1. Ca5 Mg1 Se6 (Cm, no. 8): PBEsol theoretical electronic band gap 2.95 eV
2. I6 In1 K2 Tl3 (C2, no. 5): PET-OMAD-S (machine-learned potential) Voigt–Reuss–Hill shear modulus 5.79 GPa, Hill Young's modulus EH 15.39 GPa, polycrystalline Poisson's ratio ν (Hill average) 0.329, polycrystalline longitudinal sound velocity 2.075 km/s, shear sound speed (polycrystalline) 1.047 km/s, θD from elastic constants 101.3 K
3. ordered Sn0.5Ge0.5Se0.5Te0.5 (Pmc21, no. 26): r2SCAN+rVV10 reciprocal of the direction-averaged inverse hole effective mass 0.332 m0, Voigt–Reuss–Hill shear modulus 18.52 GPa, Hill Young's modulus EH 44.97 GPa, polycrystalline Poisson's ratio ν (Hill average) 0.214
4. Mo1 O12 Y6 (R-3, no. 148), under uniaxial strain of -3% in the [11-20] direction: PBEsol (remark: without LO-TO splitting) highest phonon wavenumber at q = 0 (without LO–TO splitting) 754 cm-1
5. Bi1 F6 K2 Rb1 (R3, no. 146), +2% biaxial strain parallel to (11-20): DD-RSH-CAM theoretical electronic band gap 9.43 eV
6. FeBe3 (P4/mmm): PBEsol (remark: not the ground state) cell volume per atom 8.3 Å3/atom
7. 10H-SiC (P3m1, no. 156), under uniaxial strain of +0.5% in the [0001] direction: r2SCAN a 3.077 angstrom, c-axis lattice parameter 25.31 angstrom, calculated density 3.208 g cm⁻³, average nearest-neighbour interatomic distance 1.886 angstrom, minimum first-shell distance around Si 1.885 angstrom, longest Si–X distance (X = first-shell neighbor) 1.901 angstrom [experimental value: unstrained SiC (10H, P3m1): a = 3.08, c = 25.18 Å; unstrained SiC (α, P63mc): density 3.2 g/cm³ (ceramic, sintered)]
8. La1 Mg1 Pd2 Zn1 (I-4m2, no. 119): r2SCAN+SOC cell volume per atom 20.2 Å3/atom
9. MgZnS2 (R-3m): N12 (remark: without LO-TO splitting) highest phonon wavenumber at q = 0 (without LO–TO splitting) 467 cm-1
10. CaF2-type FeSi2, +1% (111) biaxial strain, out-of-plane dimension fixed: HSE06 D(E) averaged from about 0.2 eV below to about 0.2 eV above EF 0.686 states/eV per atom, mean carrier speed at the Fermi energy 5.339 10⁵ m/s, E_strained − E_unstrained 3.085 meV atom⁻¹, average in-plane stress (tensile positive) 3.828 GPa
11. Cu1 Ge2 La2 Pd1 (P-6m2, no. 187), P = 1.5 GPa: MACE-MPA-0 (machine-learned potential) cell volume per atom 22.7 Å3/atom
12. Cu1 Hf4 Pt1 (P4/mmm, no. 123): PBEsol D(E) averaged from about 0.2 eV below to about 0.2 eV above EF 0.584 states/eV per atom, Voigt–Reuss–Hill shear modulus 58.21 GPa, Hill Young's modulus EH 154.1 GPa, c11 227.9 GPa, c12 89.90 GPa, c13 126.2 GPa
13. Ge1 Mg1 O3 (P21/m, no. 11), +3.6% biaxial strain parallel to (001): r2SCAN+D3(BJ) cell volume per atom 12.3 Å3/atom [experimental value: unstrained Ge1 Mg1 O3 (C2/c): volume 10.88 Å³/atom (293 K, diffraction)]
14. AlB2-type ZrB2 (P6/mmm, no. 191), [0001], [1-100] shear strain component = +4.5%: PBEsol (remark: without LO-TO splitting) highest phonon wavenumber at q = 0 (without LO–TO splitting) 788 cm-1
15. B2 Ca1 Te4 (Cccm, no. 66): HSE06 theoretical smallest valence-to-conduction band gap at the same k-point 0.784 eV
16. Ga1 P1 Se1 Si1 (P3m1, no. 156): rev-vdW-DF2 CBM effective mass 0.28 m0